Simulation summary

MgCo4Sn6 in I-42m, (001) surface, 9.3 Å film by PBEsol (remark: doubtful: the k-mesh, or the interpolation on it, may be too coarse) => work function 4.65 eV
Co$_{3}$Ni$_{3}$Cu intermetallic in P6$_{3}$/m by r²SCAN => net magnetic moment 1.13 μB/atom
CdSnBi$_{2}$ intermetallic in I$\bar{4}$2d, neutral Sn on the Cd site (SnCd), 32-atom cell, from the pure elements by HSE06 (remark: doubtful: it includes the strain energy of another functional's geometry) => formation energy 0.72 eV
Ni$_{2}$Cu$_{3}$Al$_{3}$ intermetallic in P$\bar{6}$2m, In substituting for Al (InAl), 1 in 9 by LDA => density of states within about 0.4 eV of the Fermi level 0.293 states/eV per atom
Ga$_{6}$P$_{5}$Sb in Cm by HSE06 => calculated band gap 1.19 eV
Y$_{2}$CF$_{2}$ (11$\bar{2}$0) in P$\bar{3}$m1, 7.3 Å film by PBEsol => ionization energy 3.04 eV
VCo3 in Pm-3m, Ge substituting for V, 1 in 8 by SOGGA => density of states within about 0.4 eV of the Fermi level 1.070 states/eV per atom
gallium aluminum nitride (Ga$_{6}$AlN$_{7}$) in I$\bar{4}$m2, C substituting for N (CN) (site 2 of 4), 7.14% C by AK13 => largest spin moment on one atom 0.299 μB
tantalum dioxyfluoride in Imma, neutral Ta-site vacancy (VTa), 32-atom cell, from the pure elements by PBEsol (remark: doubtful: the cell isn't fully relaxed) => formation energy 15.44 eV
chromyl fluoride in P2$_{1}$/c, vanadium substituting for Cr, 1 in 8 by r²SCAN+rVV10 (remark: doubtful: this method may have relaxed the cell to another structure than the given one) => calculated widest gap near the Fermi level 1.634 eV, calculated gap between filled and empty levels 1.634 eV
Ba2CdReO6 in Fm-3m by r²SCAN => lattice constant a 8.339 Å; vs lab value: a = 8.325 Å (300 K, powder X-ray diffraction)
LiCuNb2Se6 in R3 by LDA (remark: doubtful: it includes the strain energy of another functional's geometry) => formation energy -0.62 eV/atom
modified-fluorite ruthenium dioxide, Ni substituting for Ru (NiRu), 1 in 16 by r²SCAN => lattice constant a 4.827 Å, mean distance from the doped site to its 6 nearest neighbours 1.990 Å, change in volume per atom -0.677 %
Ti$_{4}$C$_{3}$S in P6$_{3}$/mmc, F substituting for C (FC) (site 2 of 2), 5.56% F by r²SCAN+rVV10 => density of states within about 0.4 eV of the Fermi level 0.331 states/eV per atom
H$_{2}$P$_{2}$ZrO$_{6}$, F substituting for O (FO) in a sheet, 1 in 18 by LDA (remark: doubtful) => work function 2.20 eV
cesium nickel sulfide (Cs$_{2}$Ni$_{3}$S$_{4}$) in P6$_{3}$/mmc, Br substituting for S (BrS) (site 1 of 2), 1 in 16 by r²SCAN+rVV10 => substitution energy 0.81 eV